Simulation summary

| Compound | Space group | Case | Theory | Remark | Result | expt. |
|---|---|---|---|---|---|---|
| Li<sub>3</sub>TaO<sub>4</sub> | Pmn2<sub>1</sub>, #31 | +1% uniaxial deformation along [001], cell otherwise fixed | r²SCAN | - | electron effective mass 0.69 m_e | - |
| LiSbTe<sub>2</sub> | R-3m, #166 | (0001) biaxial strain, ε<sub>∥</sub> = -3%, ε<sub>⊥</sub> = 0 | GGA-PBE | - | theoretical band gap 0.6 eV | - |
| HfNbCN | P4/mmm | - | rev-vdW-DF2 | - | lowest optical phonon at the zone centre (negative if imaginary) 174.7 cm⁻¹ | - |
| Li<sub>2</sub>Pd | P6/mmm, #191 | - | WC | - | density of states within about 0.2 eV of the Fermi level 0.237 states/eV per atom; mean Fermi velocity 8.415 10⁵ m/s | - |
| Ti2CuAl | Cmmm | +2.4% uniaxial strain along [100] | EAM (force field) | - | volume 16 Å³/atom | - |
| GeSc2SeTe3 | Imm2 | - | GGA-PBEsol | - | formation energy -0.9 eV/atom | - |
| KCuH<sub>3</sub> | I4/mcm, #140 | +2.4% [110] uniaxial strain | r²SCAN | doubtful | theoretical smallest direct gap 0.758 eV | - |
| Ge<sub>5</sub>SiN<sub>8</sub> | R-3m, #166 | - | mBJ | - | hole mass (harmonic mean over directions) 0.866 m_e | - |
| CoCrGe2 | P21 | -3% uniaxial strain along [001] | GGA-PBE | - | longest distance from Co to its first shell of neighbours 2.975 Å; mean transverse strain 0.972 % | - |
| Mn<sub>2</sub>InB<sub>2</sub> | Cmmm, #65 | - | SevenNet-l3i5 (machine-learned potential) | - | shear modulus (Hill average) 59.99 GPa; Young's modulus (Hill average) 159.9 GPa; Poisson's ratio (Hill average) 0.333; longitudinal speed of sound in a polycrystal 5.608 km/s; transverse speed of sound in a polycrystal 2.805 km/s; elastic Debye temperature 424.7 K | - |
| paraelectric CsH<sub>2</sub>PO<sub>4</sub> | - | (001) plane strained biaxially by +0.75% | PET-MAD-S 1.6 (machine-learned potential) | - | energy relative to the unstrained cell 0.300 meV/atom; mean in-plane stress, positive in tension 0.435 GPa | - |
| LuCuSn | P63mc | - | vdW-DF-C09 | - | volume 20 Å³/atom | - |
| Fe2CoNi3B6 | Amm2 | -2.25% biaxial strain in the (010) plane | GGA-PBEsol | - | longest distance from Co to its first shell of neighbours 2.132 Å; strain normal to the (010) plane 2.888 % | - |
| CdTe | P6<sub>3</sub>/mmc, #194 | - | GGA-PBE | - | formation energy -0.3 eV/atom | CdTe (zincblende, F-43m): formation enthalpy = -22.1 kcal/mol |
| In<sub>5</sub>N<sub>2</sub>As<sub>3</sub> | C2, #5 | - | PET-MAD-S 1.6 (machine-learned potential) | - | volume 22 Å³/atom | - |
| Al<sub>2</sub>B<sub>3</sub>N<sub>3</sub>P<sub>2</sub> | Cm, #8 | at 5 GPa | LAK | - | hole mass (harmonic mean over directions) 0.445 m_e | - |
| Ta2NbN3 | P-62m | - | r²SCAN | - | volume 11 Å³/atom | - |
| Rb<sub>2</sub>TiF<sub>6</sub> | P-3m1, #164 | fixed Rb<sub>2</sub>HfF<sub>6</sub> cell | HSE03 | - | theoretical band gap 6.6 eV | - |
| Al<sub>4</sub>SbAs<sub>3</sub> | P-43m, #215 | - | PBE+D3 | - | formation energy -0.4 eV/atom | - |
| hcp Cd | - | at 4 GPa | WC | - | resistivity times mean free path, ρλ (in the basal plane) 12.65 10⁻¹⁶ Ω m²; resistivity times mean free path, ρλ (along c) 10.04 10⁻¹⁶ Ω m² | - |
| 4H-SiC | - | +1% [11-20] uniaxial strain | LAK | - | theoretical smallest direct gap 4.246 eV | unstrained SiC (3C, F-43m): smallest direct gap = 6.0 eV (298 K) |
| CsCaBr3 | P63/mmc | - | GGA-PBEsol | - | volume 36 Å³/atom | - |
| WMoSe4 | - | sheet, +1.2% biaxial strain in its plane | HSE06@PBE | doubtful: the step to a band edge, which was taken from another method's bands, may not hold here | ionization potential 5.4 eV | - |
| W<sub>2</sub>PtSi<sub>3</sub> | Cm, #8 | - | PET-OMAD-S (machine-learned potential) | - | lowest optical phonon at the zone centre (negative if imaginary) 94.16 cm⁻¹ | - |
| CdPbO<sub>2</sub> | - | 2D sheet | GGA-PBEsol | doubtful | ionization potential 4.0 eV | - |
| AlB<sub>5</sub>N<sub>6</sub> | R32, #155 | -1.6% [11-20] uniaxial strain | PBE+D3(BJ) | - | electron effective mass 1.48 m_e | - |
| BaTiO3 | Amm2 | -0.8% biaxial strain in the (001) plane | GGA-PBEsol | without LO-TO splitting | highest zone-center phonon 527 cm-1 | unstrained BaTiO3 (Amm2): highest zone-centre phonon = 532 cm⁻¹ (Raman scattering) |
| InGaAsBi | Pmm2 | -2.4% biaxial strain in the (100) plane | PET-MAD-S 1.6 (machine-learned potential) | - | energy relative to the unstrained cell 9.914 meV/atom; mean in-plane stress, positive in tension -2.196 GPa | - |
| ZrTi3Si8 | Amm2 | +0.8% uniaxial strain along [010] | GGA-PBEsol | - | volume 15 Å³/atom | - |
| Cs4Pb3GeBr12 | Im-3m | - | LAK | - | volume 41 Å³/atom | - |
| CdHg<sub>2</sub>STe<sub>2</sub> | P3m1, #156 | - | GGA-PBEsol | - | elastic constant C44 12.12 GPa; Poisson's ratio (Hill average) 0.363; longitudinal speed of sound in a polycrystal 2.995 km/s; transverse speed of sound in a polycrystal 1.390 km/s; elastic Debye temperature 147.9 K | - |
| Cu<sub>3</sub>Al<sub>5</sub> | Pm, #6 | - | revPBE+D3(BJ) | - | density of states within about 0.2 eV of the Fermi level 0.300 states/eV per atom | - |